First-principles data

[rVV10] InS [Fmm2] (remark: without LO-TO splitting): ω_max(Γ) = 277 cm⁻¹ [observed: InS (Pnnm): highest zone-centre phonon 317.6 cm⁻¹ (single crystal, 300 K, Raman scattering)]
[rVV10] Sn3GeS2Se6 [P3m1] (remark: without LO-TO splitting): ω_max(Γ) = 296 cm⁻¹
[PET-MAD-S 1.6 (machine-learned potential)] HfRu2As2 [I4/mmm], in the unit cell of HfRu2P2 (remark: without LO-TO splitting): ω_max(Γ) = 448 cm⁻¹
[MACE-MPA-0 (machine-learned potential)] Ti2GaO [R3m] (remark: without LO-TO splitting): ω_max(Γ) = 396 cm⁻¹
[DFT (PBEsol)] AgCuCdSiSe4 [I-4], +2.4% uniaxial strain parallel to [110] (remark: without LO-TO splitting): ω_max(Γ) = 387 cm⁻¹
[DFT (r2SCAN)] Al2Se5 [I4/m] (remark: without LO-TO splitting): ω_max(Γ) = 417 cm⁻¹
[DFT (PBEsol)] Y4Au3Li [P4/mmm], ε_biax = -2.4% in the (001) plane (remark: without LO-TO splitting): ω_max(Γ) = 332 cm⁻¹
[DFT (r2SCAN)] MoAlO4 [Cmmm], in the unit cell of MoInO4 (remark: without LO-TO splitting): ω_max(Γ) = 653 cm⁻¹
[PET-OMAD-S (machine-learned potential)] AlN [R3m] (remark: without LO-TO splitting): ω_max(Γ) = 836 cm⁻¹ [observed: AlN (F-43m): highest zone-centre phonon 646 cm⁻¹ (film, infrared spectroscopic ellipsometry)]
[DFT (r2SCAN)] VPd2 [Immm], uniaxial ε_[001] = -2.4%, ε_⊥ = 0 (remark: without LO-TO splitting): ω_max(Γ) = 240 cm⁻¹
[EAM (force field)] ZrTaWMo [Pm] (remark: without LO-TO splitting): ω_max(Γ) = 241 cm⁻¹
[vdW-DF3-opt1] MgHfIrAl [F-43m] (remark: without LO-TO splitting): ω_max(Γ) = 333 cm⁻¹
[DFT (r2SCAN)] Li3UO4 [I4/mmm], +2% uniaxial strain along [100] (remark: doubtful; without LO-TO splitting): ω_max(Γ) = 608 cm⁻¹
[DFT (r2SCAN)] Tl2PbGeBr6 [R3] (remark: without LO-TO splitting): ω_max(Γ) = 175 cm⁻¹
[DFT-LDA] Pb4SSe2Te [R3m] (remark: without LO-TO splitting): ω_max(Γ) = 200 cm⁻¹
[DFT (r2SCAN)] RbSbO2 [C2/c] (remark: without LO-TO splitting): ω_max(Γ) = 620 cm⁻¹